Task: estimate the DFT (r2SCAN) result for Ca2Mg12In7 (space group P-3).
Answer: bulk modulus 42 GPa

Q: What does DFT (r2SCAN) give for Sr5Au2O8 (space group I4/mmm)?
A: The bulk modulus is 102 GPa.

Task: estimate the DFT (r2SCAN) result for Ca3Pd3Sn (space group Cmcm).
Answer: bulk modulus 60 GPa

Measurements on Sb2Se3 (Pnma) find a bulk modulus of 30 GPa (powder, pressure-volume equation of state).
Q: What does r2SCAN+rVV10 give for antimony triselenide (space group P21/c)?
A: The bulk modulus is 20 GPa.

Task: estimate the r2SCAN+U result for MoP3O9 (space group Cc).
Answer: bulk modulus 52 GPa

Q: What does r2SCAN+U give for La2CoPdO6 (space group R-3)?
A: The bulk modulus is 168 GPa.

Q: What does DFT (r2SCAN) give for Sr2Rh4Ge3Sb (space group P-4m2)?
A: The bulk modulus is 113 GPa.

Q: What does r2SCAN+U give for Cs7Fe2O8 (space group P21/c)?
A: The bulk modulus is 26 GPa.